{"compound": "Sb₂SSeTe", "space_group": "C2/m, monoclinic", "system": "-3% isotropic strain within the (100) plane", "method": "PET-OMat-S+D3(BJ) (machine-learned potential)", "volume [Å³ per atom]": 26.7}
{"compound": "ZrTaSTe3", "space_group": "P3m1", "system": "-3% biaxial strain in the (0001) plane", "method": "HSE06+D3(BJ)", "volume [Å³ per atom]": 23.1}
{"compound": "MoGa₁₂", "space_group": "Im3̄, cubic", "method": "AM05", "volume [Å³ per atom]": 16.4}
{"compound": "Ag₂Al₂S₂TeSe", "space_group": "P1, triclinic", "system": "P1-type order, 67% pairs of dissimilar atoms", "method": "DFT (PBEsol)", "volume [Å³ per atom]": 23.6}
{"compound": "PdSn4", "space_group": "Ccce", "system": "+3% uniaxial strain along [100]", "method": "DFT (PBEsol)", "volume [Å³ per atom]": 23.8, "observed": "unstrained PdSn4 (Ccce): volume = 23.55 Å³/atom (diffraction)"}
{"compound": "BaCaCo₂Si₂", "space_group": "P4mm, tetragonal", "method": "DFT (r2SCAN)", "volume [Å³ per atom]": 22.7}
{"compound": "BaAu2", "space_group": "Cmmm", "method": "DFT (PBEsol)", "volume [Å³ per atom]": 27.2, "observed": "BaAu2 (P6/mmm): volume = 27.44 Å³/atom (diffraction)"}
{"compound": "SnPtS₃Te", "space_group": "P3m1, trigonal", "system": "uniaxial [112̄0] strain of +1.6%", "method": "r²SCAN+rVV10", "volume [Å³ per atom]": 23.1}
{"compound": "Cs₄K₂SbP", "space_group": "P6̄m2, hexagonal", "method": "PET-OMAD-S+D3(BJ) (machine-learned potential)", "volume [Å³ per atom]": 40.5}
{"compound": "Zr₃S₂Se₂Te₂", "space_group": "P3m1, trigonal", "system": "P3m1-type order, 18% pairs of dissimilar atoms", "method": "rev-vdW-DF2", "volume [Å³ per atom]": 26.5}
{"compound": "BaCeCo2O6", "space_group": "P4/mmm", "method": "DFT (PBEsol)", "volume [Å³ per atom]": 10.9}
{"compound": "BaIrIn₂", "space_group": "Cmcm, orthorhombic", "system": "-0.5% isotropic strain within the (001) plane", "method": "SevenNet-0 (machine-learned potential)", "volume [Å³ per atom]": 26.9, "observed": "unstrained BaIrIn2 (Cmcm): volume = 25.71 Å³/atom (diffraction)"}
{"compound": "SrPdSe", "space_group": "I41md", "method": "PET-OMat-S (machine-learned potential)", "volume [Å³ per atom]": 24.3}
{"compound": "MgIn₂P₂", "space_group": "P6₃/mmc, hexagonal", "method": "DFT (PBEsol)", "volume [Å³ per atom]": 22.4}
{"compound": "lead telluride (PbTe)", "space_group": "P6₃/mmc, hexagonal", "method": "DFT (PBEsol)", "volume [Å³ per atom]": 33.9, "observed": "PbTe (Fm-3m): volume = 29.18 Å³/atom (diffraction)"}
{"compound": "MgV2O5", "space_group": "Cmcm", "system": "at 12 GPa", "method": "SevenNet-l3i5 (machine-learned potential)", "remark": "doubtful: it relaxed to a cell whose proportions differ from the given one's by over 8%", "volume [Å³ per atom]": 10.7}
{"compound": "bismuth niobate (BiNbO₄)", "space_group": "I4₁/amd, tetragonal", "method": "PET-MAD-S 1.6 (machine-learned potential)", "volume [Å³ per atom]": 15.6, "observed": "BiNbO4 (P-1): volume = 13.55 Å³/atom (diffraction)"}
{"compound": "Ba₄Zr₃O₁₀", "space_group": "I4/mmm, tetragonal", "method": "DFT (PBEsol)", "volume [Å³ per atom]": 15.4}
{"compound": "Mn7Pd9", "space_group": "I4/mmm", "method": "DFT (PBEsol)", "volume [Å³ per atom]": 14.0}
{"compound": "AgLi₂LaBi₂", "space_group": "P3̄m1, trigonal", "method": "vdW-DF-C09", "volume [Å³ per atom]": 23.4}
{"compound": "Na₂AlH₅", "space_group": "P4/mmm, tetragonal", "method": "DFT (r2SCAN)", "volume [Å³ per atom]": 12.1}
{"compound": "NaBe₄Bi₃", "space_group": "R3̄m, rhombohedral", "method": "DFT (r2SCAN)", "volume [Å³ per atom]": 21.9}
{"compound": "La₂AgPb", "space_group": "Fm3̄m, cubic", "method": "PET-OMAD-S (machine-learned potential)", "volume [Å³ per atom]": 29.0}
{"compound": "BaRh₃Sn₂", "space_group": "P6/mmm, hexagonal", "system": "-1% isotropic strain within the (112̄0) plane", "method": "hybrid DFT (HSE06)", "volume [Å³ per atom]": 20.6}
{"compound": "PbSi₅C₃Ge₃", "space_group": "P3m1, trigonal", "method": "DFT (r2SCAN)", "volume [Å³ per atom]": 16.0}
{"compound": "Zr₆AlGaN₂", "space_group": "Amm2, orthorhombic", "method": "DFT (r2SCAN)", "volume [Å³ per atom]": 17.3}
{"compound": "RuPt₃", "space_group": "P4/nmm, tetragonal", "method": "DFT (r2SCAN)", "volume [Å³ per atom]": 14.9}
{"compound": "Cd₃Hg₃TeS₃Se₂", "space_group": "Cm, monoclinic", "method": "Stillinger-Weber (force field)", "volume [Å³ per atom]": 27.2}
{"compound": "Pd₆Co", "space_group": "C2/m, monoclinic", "method": "DFT (PBEsol)", "volume [Å³ per atom]": 14.1}
{"compound": "Ag₂SiSeTe₂", "space_group": "Cmc2₁, orthorhombic", "system": "+0.8% isotropic strain within the (100) plane", "method": "DFT (r2SCAN)", "volume [Å³ per atom]": 28.6}
{"compound": "La₄NiO₈", "space_group": "Cmmm, orthorhombic", "system": "uniaxial [001] strain of +1%", "method": "PET-OMat-S (machine-learned potential)", "volume [Å³ per atom]": 14.0}
{"compound": "CuNiO₂", "space_group": "R3̄m, rhombohedral", "method": "DFT (PBEsol)", "volume [Å³ per atom]": 10.1}